Calculated properties

## B2 CoGa in Pm-3m
r2SCAN+rVV10 results
atomic volume: 11 Å^3/atom
measured: volume = 11.98 Å³/atom (diffraction)

## VNi2 in Cmcm, on the lattice of NbNi2
TASK results
mean density of states in a window of roughly ±0.4 eV centred on E_F: 0.771 states/eV per atom

## Li4AgCl5 in R3m, +2% uniaxial strain along [1-100]
PET-MAD-S 1.6 (machine-learned potential) results
elastic strain energy: 0.486 meV/atom
σ (uniaxial, tension positive): 0.389 GPa

## FeRh2In in R-3m
PBEsol results
remark: not the ground state
theoretical energy gap: 0.0 eV

## ScAuAg in I4mm, -2% uniaxial strain along [110]
r2SCAN results
lowest Γ-point phonon frequency excluding acoustic modes (imaginary reported as negative): 106.4 cm^-1

## TiNbMg in Imm2
PBEsol results
ΔE_f: 0.2 eV per atom

## Rb2TlInO4 in P2/m
PBEsol results
theoretical energy gap: 1.2 eV

## Cd3AsBr2Cl in Pm
PBEsol results
lowest Γ-point phonon frequency excluding acoustic modes (imaginary reported as negative): 25.32 cm^-1

## AlCl3 in R-3, at 4.5 GPa
CHGNet 0.3.0+D3(BJ) (machine-learned potential) results
lowest Γ-point phonon frequency excluding acoustic modes (imaginary reported as negative): 123.9 cm^-1

## K2LiTlI4 in P2/m
PET-OMat-S (machine-learned potential) results
remark: without LO-TO splitting
maximum zone-center phonon frequency (no LO-TO splitting): 148 cm^-1

## BaAu2Sn2 in I4/mmm, +1.5% shear strain between [110] and [001]
PBEsol results
mean density of states in a window of roughly ±0.2 eV centred on E_F: 0.455 states/eV per atom
elastic strain energy: 0.493 meV/atom
τ: 0.431 GPa

## Cs2SI4 in I4/mmm
HSE06 results
D_calc: 3.583 g/cm^3
average nearest-neighbor distance: 3.071 Å
lattice constant a: 8.451 Å
c-axis lattice parameter: 10.45 Å
avg. NN distance at the S site (4 neighbors): 2.707 Å